First-principles data

| Compound | Symmetry | Case | Theory | Remark | Result | experiment |
|---|---|---|---|---|---|---|
| NaCu3O2 | R-3m | - | GGA-PBEsol | - | me* 3.25 m0 | - |
| ScH2 | Fm-3m | lattice parameters set to TiH2 values | DFT-LDA | - | near-Fermi-level density of states (DOS, window half-width ≈ 0.2 eV) 0.198 states/eV per atom; ⟨vF⟩ 6.315 10⁵ m/s | - |
| Ge3Si3N8 | P-6 | biaxial ε∥ = +1%, (0001) plane | optB88-vdW | - | strain energy Es 3.384 meV per atom; direction-averaged in-plane stress σip (positive for tension) 4.498 GPa | - |
| Cu3Al5 | Pmm2 | under uniaxial strain of -2.25% in the [001] direction | PET-OMat-S (machine-learned potential) | - | V/N 14 A^3/atom | - |
| W3Mo5 | C2 | -1.2% biaxial strain in the (001) plane | EAM (force field) | - | strain energy Es 7.179 meV per atom; direction-averaged in-plane stress σip (positive for tension) -6.142 GPa | - |
| BaSrW2O6 | P4/mmm | lattice parameters set to BaSrV2O6 values | DFT-LDA | - | density of states at the Fermi level 0.272 states/eV per atom | - |
| TaWC2 | P4/mmm | - | GGA-PBE | - | stiffness matrix element C13 125.8 GPa; stiffness matrix element C33 747.1 GPa; stiffness matrix element C44 163.2 GPa; Hill-averaged Poisson ratio 0.253; polycrystalline longitudinal sound velocity 6.440 km s⁻¹; S-wave velocity of the polycrystalline material 3.701 km s⁻¹ | - |
| Sr3LaV2O9 | P63/mmc | - | PBE+U | - | ΔEf -3.0 eV atom⁻¹ | - |
| AlVO4 | P-42_1m | at a pressure of 16 GPa | GGA-PBEsol | - | V/N 9 A^3/atom | - |
| CdI2-type FeCl2 | - | - | rev-vdW-DF2 | - | unit-cell edge length a 3.472 Å; cell parameter along the c axis 5.819 Å; D_calc 3.464 g/cm3; mean nearest-neighbour (NN) spacing 2.449 Å; minimum first-shell distance around Cl 2.449 Å; maximum first-shell bond length around chlorine 2.449 Å | FeCl2 (lawrencite, R-3m): density = 3.16 g/cm³ (specific gravity) |
| rutile FeF2 | P42/mnm | on the lattice of MnF2 | r2SCAN0 | - | calculated direct gap Eg,dir 4.839 eV; maximum spin magnetic moment on a single atom 3.766 Bohr magnetons | unstrained FeF2 (rutile, P42/mnm): ordered moment = 4.05 μB (powder, for Fe, neutron diffraction) |
| WS3 | P4/nmm | - | GGA-PBE | doubtful: it relaxed to a cell whose proportions differ from the given one's by over 8% | V/N 33 A^3/atom | - |
| Nb2W2SSe7 | P3m1 | at a pressure of 8 GPa | r2SCAN+D3(BJ) | - | V/N 19 A^3/atom | - |
| PbHgSSe | P4/mmm | - | r2SCAN meta-GGA | - | V/N 25 A^3/atom | - |
| Mg4CdZnAs4 | Pm | -1.5% (100) biaxial strain, out-of-plane dimension fixed | HSE06@PBE | - | calculated direct gap Eg,dir 1.176 eV | - |
| NbTi3O8 | C2/m | biaxial ε∥ = +1.2%, (100) plane | PET-MAD-S 1.6 (machine-learned potential) | - | V/N 11 A^3/atom | - |
| B2NAs | P-4m2 | under uniaxial strain of -1% in the [001] direction | HSEsol | - | calculated energy band gap 0.6 eV | - |
| ScGaAl2O6 | P-3m1 | - | GGA-PBE | - | D_calc 4.283 g/cm3; mean nearest-neighbour (NN) spacing 1.920 Å; unit-cell edge length a 3.172 Å; cell parameter along the c axis 11.77 Å; ⟨dNN⟩ (Ga site, 6-fold coordination) 2.079 Å | - |
| CdZn2Se3 | P6_3mc | - | HSE06@PBE | - | calculated energy band gap 1.7 eV | - |
| AlP | P6_3mc | at a pressure of 10 GPa | PBE0@PBE | - | calculated energy band gap 3.2 eV | AlP (F-43m) at ambient pressure: band gap = 2.45 eV (300 K, indirect) |
| TaVO5 | Cmcm | at a pressure of 6 GPa | r2SCAN meta-GGA | - | maximum first-shell bond length around oxygen 1.955 Å; relative volume change -7.532 % | - |
| Pt2NiSi6 | Immm | - | SevenNet-l3i5 (machine-learned potential) | - | lowest zone-center optical phonon frequency (negative if imaginary) 73.47 cm⁻¹ | - |
| PbVO3 | P4mm | +1.5% biaxial strain in the (001) plane | GGA-PBEsol | - | V/N 13 A^3/atom | unstrained PbVO3 (P4mm): volume = 13.45 Å³/atom (90 K, diffraction) |
| Bi3SbTe6 | R3m | biaxial ε∥ = -1.6%, (0001) plane | GFN1-xTB (tight binding) | - | V/N 30 A^3/atom | - |
| CaIn2 | P6_3/mmc | - | PBE+D3(BJ) | - | near-Fermi-level density of states (DOS, window half-width ≈ 0.4 eV) 0.183 states/eV per atom | - |
| LaScAl2O6 | I-42m | - | MACE-MPA-0 (machine-learned potential) | - | ΔEf -3.3 eV atom⁻¹ | - |
| hexagonal GaP | - | - | CHGNet 0.3.0 (machine-learned potential) | - | bulk modulus B 88 GPa | GaP (zincblende, F-43m): bulk modulus = 88.7 GPa |
| GeSi3 | Cm | under uniaxial strain of +1% in the [100] direction | GLLB-SC | - | harmonic mean of the directional hole effective masses 0.200 m0 | - |
| As2OTe2 | P4/nmm | at a pressure of 2 GPa | PBE+D3(BJ) | - | V/N 21 A^3/atom | - |
| MgLu2In | Fm-3m | - | MACE-MPA-0 (machine-learned potential) | - | Hill shear modulus 25.73 GPa; polycrystalline Young's modulus (Hill) 66.68 GPa; stiffness matrix element C11 67.84 GPa; stiffness matrix element C12 47.75 GPa; stiffness matrix element C44 47.32 GPa; Hill-averaged Poisson ratio 0.296 | - |
| Ni3CoAl6 | P3m1 | - | AM05 | - | ΔEf -0.6 eV atom⁻¹ | - |
| Cd2AsCl | R3m | +2.4% biaxial strain in the (0001) plane | GGA-PBEsol | - | ε⊥ (normal to the (0001) plane) -2.180 % | - |